Calculated properties

ordered Mg0.25Cd0.5Zn0.25O in Pm, monoclinic, +1.2% biaxial strain in the (001) plane / MACE-MPA-0 (machine-learned potential) / mean atomic volume 14.5 Å^3/atom
β-FeSe in P4/nmm, tetragonal / LDA (remark: not the ground state; doubtful) / mean atomic volume 17.3 Å^3/atom; vs lab value: volume = 19.65 Å³/atom (293 K, diffraction)
Ru9Rh in P-6m2, hexagonal, +1.2% biaxial strain in the (0001) plane / PBEsol / mean atomic volume 13.6 Å^3/atom
ordered KTa0.5Nb0.5S3 in P4/m, tetragonal, at 6 GPa / PET-OMAD-S (machine-learned potential) / mean atomic volume 20.3 Å^3/atom
Ga5AlN6 in P3m1, +1.6% biaxial strain in the (0001) plane / PBEsol / mean atomic volume 11.5 Å^3/atom
TaSi3C2Ge2 in P3m1, trigonal / MACE-MPA-0 (machine-learned potential) / mean atomic volume 14.7 Å^3/atom
ZrNb2RuSi4 in Pm, monoclinic / PBEsol / mean atomic volume 15.1 Å^3/atom
AsSe in P-3m1, trigonal / PBE+D3(BJ) / mean atomic volume 22.0 Å^3/atom; vs lab value: AsSe (P21/c): volume = 26.65 Å³/atom (diffraction)